{"compound": "Fe3Ni", "space_group": "Fm-3m, cubic", "method": "DFT-PBEsol", "density of states within about 0.4 eV of the Fermi energy [states/eV per atom]": 1.025, "spin polarization ratio near the Fermi energy [%]": -51.17, "largest on-site spin moment [Bohr magnetons]": 2.704}
{"compound": "Sb2Te3", "space_group": "R-3m, rhombohedral", "system": "sheet, 2L", "method": "DFT-PBEsol", "theoretical smallest valence-to-conduction band gap at the same k-point [eV]": 0.399}
{"compound": "B2CCeNi2", "space_group": "I4/mmm, tetragonal", "measured": "a = 3.645 Å (298 K)", "method": "DFT-PBEsol", "lattice constant a [angstrom]": 3.591, "lattice parameter c [angstrom]": 10.13, "theoretical density [g/cm³]": 7.406, "⟨d_NN⟩ [angstrom]": 1.863, "separation of the closest pair of atoms [angstrom]": 1.497}
{"compound": "(001) Al surface", "system": "slab thickness = 8.1 Å", "measured": "Al (fcc, Fm-3m): mean surface energy 1.169 J/m² (polycrystal, ultrasonic measurement)", "method": "DFT-PBE", "specific surface energy [J/m2]": 0.99}
{"compound": "HfSi2Zr", "space_group": "Pmc2_1, orthorhombic", "method": "DFT-PBEsol", "density of states within about 0.2 eV of the Fermi energy [states/eV per atom]": 0.237}
{"compound": "(11-20) Ge2SiSn surface", "space_group": "R3m, rhombohedral", "system": "H-passivated thin film, t = 8.2 Å", "method": "PET-OMat-S (machine-learned potential)", "γ (relative to bulk and molecular H2) [J/m2]": 0.154}
{"compound": "Al2Si2O7", "space_group": "C2/c", "method": "optB88-vdW", "theoretical bandgap [eV]": 5.30}
{"compound": "CsCaYTe3", "space_group": "Cmcm", "system": "Bi substituting for Te (4-fold site), 1 in 18", "method": "r2SCAN+rVV10", "total spin magnetic moment of the cell [Bohr magnetons]": 1, "largest on-site spin moment [Bohr magnetons]": 0.348}
{"compound": "PbPd6Zn", "space_group": "P4/mmm, tetragonal", "system": "neutral point defect Zn_Pd (site 2 of 2), 32-atom cell, chemical potentials of the pure elements", "method": "DFT-PBEsol", "formation energy E_f [eV]": -0.80}
{"compound": "Ge2Sn", "space_group": "P3m1, trigonal", "system": "neutral point defect H_i, 24-atom supercell", "method": "TPSS", "remark": "doubtful", "density of states within about 0.4 eV of the Fermi energy [states/eV per atom]": 0.141}
{"compound": "Al8N5P3", "space_group": "P3m1, trigonal", "method": "r2SCAN+rVV10", "density of states within about 0.4 eV of the Fermi energy [states/eV per atom]": 0.043}
{"compound": "(110) chalcopyrite AsGa2P surface", "system": "slab thickness = 17.7 Å", "measured": "bulk GaP0.5As0.5 (alloy, F-43m): band gap 2.05 eV", "method": "PBE+D3", "theoretical bandgap [eV]": 0.96}
{"compound": "InGaSe2", "space_group": "C2/m", "system": "sheet, 2 layers", "method": "PBE+D3(BJ)", "EA [eV]": 4.18}
{"compound": "ZrPt2Se3Te3", "system": "Sb substituting for Se (next to 2 Pt and 1 Zr) in a sheet, 16.7% Sb", "method": "DFT-PBEsol", "remark": "doubtful", "work function [eV]": 4.67}
{"compound": "yuanjiangite (AuSn)", "system": "(10-10) surface, slab thickness = 7.6 Å", "method": "r2SCAN+D3(BJ)-ATM", "remark": "doubtful: it includes the strain energy of another functional's geometry", "specific surface energy [J/m2]": 0.75}
{"compound": "Bi2BrCl3I2", "system": "sheet", "method": "PBE+D3(BJ)", "remark": "doubtful: it includes the strain energy of another functional's geometry", "mixing enthalpy ΔH_mix with respect to Bi2BrI5 and Bi2BrCl5 in the same 2D structure [meV atom⁻¹]": 6.573}
{"compound": "TiOBr", "space_group": "Pmmn", "method": "PBE+D3(BJ)", "density of states within about 0.2 eV of the Fermi energy [states/eV per atom]": 0.527}
{"compound": "Al3Co", "space_group": "Pm-3m, cubic", "method": "MEAM (force field)", "bulk modulus B_0 [GPa]": 117}
{"compound": "MgCuSe2", "space_group": "Pmn21", "system": "(100) surface, 6.0 Å film", "method": "DFT-PBEsol", "⟨d_NN⟩ [angstrom]": 2.380, "z_max − z_min of the slab's atomic positions [angstrom]": 4.653, "separation of the closest pair of atoms [angstrom]": 2.277}
{"compound": "CaN2", "space_group": "I4/mmm", "system": "(100) surface, 3.6 Å film", "method": "PBE+D3", "theoretical bandgap [eV]": 0.00}
{"compound": "Mg6S3SeTe2", "space_group": "Pmm2", "system": "neutral Mg vacancy (site 2 of 6), 24-atom cell", "method": "PBEsol+D3(BJ)", "remark": "doubtful: the moment doesn't fit the electron count, so bands are partly filled on this k-mesh", "total spin magnetic moment of the cell [Bohr magnetons]": 0.816, "largest on-site spin moment [Bohr magnetons]": 0.241}
{"compound": "HfLi2N2", "space_group": "P-3m1, trigonal", "method": "PBE0@PBE", "theoretical smallest valence-to-conduction band gap at the same k-point [eV]": 4.605}
{"compound": "Na2OS5Ta2", "space_group": "I4/mmm, tetragonal", "method": "SevenNet-l3i5 (machine-learned potential)", "heat of formation [eV per atom]": -1.13}
{"compound": "(100) MgO6Sr2W surface", "space_group": "I4/m, tetragonal", "system": "slab thickness = 5.6 Å", "method": "DFT-r2SCAN", "EA [eV]": 2.06}
{"compound": "orthorhombic SeSn", "space_group": "Pnma, orthorhombic", "system": "sheet, 1L nanosheet", "measured": "SeSn (orthorhombic (GeS-type, Pnma)): electron affinity 4.03 eV ((100) face, photoemission plus optical absorption)", "method": "rev-vdW-DF2", "EA [eV]": 3.56}
{"compound": "CdHg4Te5", "space_group": "I-4m2, tetragonal", "method": "DFT-PBE", "heat of formation [eV per atom]": -0.22}
{"compound": "KNaO6Sb2", "space_group": "R3, rhombohedral", "method": "DFT-r2SCAN", "theoretical bandgap [eV]": 3.43}
{"compound": "CuNi", "space_group": "Pm-3m, cubic", "method": "EAM (force field)", "volume per atom [Å³ per atom]": 12.1}
{"compound": "Cl6SiZn", "system": "sheet", "method": "DFT (LDA)", "ionization energy [eV]": 7.56}
{"compound": "CNNb2", "space_group": "P3m1, trigonal", "system": "point defect Ta_Nb (site 1 of 6), doped with 5.56% tantalum", "method": "DFT-r2SCAN", "lattice constant a [angstrom]": 3.033, "lattice parameter c [angstrom]": 16.44, "mean distance between the dopant and its 6 nearest neighbours [angstrom]": 2.208, "per-atom volume change ΔV/V_0 [%]": -0.011}
{"compound": "Cu2Th", "space_group": "P6/mmm, hexagonal", "method": "r2SCAN+rVV10", "density of states within about 0.4 eV of the Fermi energy [states/eV per atom]": 0.652}
{"compound": "(100) C4CoSc3 surface", "space_group": "Immm, orthorhombic", "system": "slab thickness = 5.1 Å", "method": "PW91", "work function [eV]": 3.37}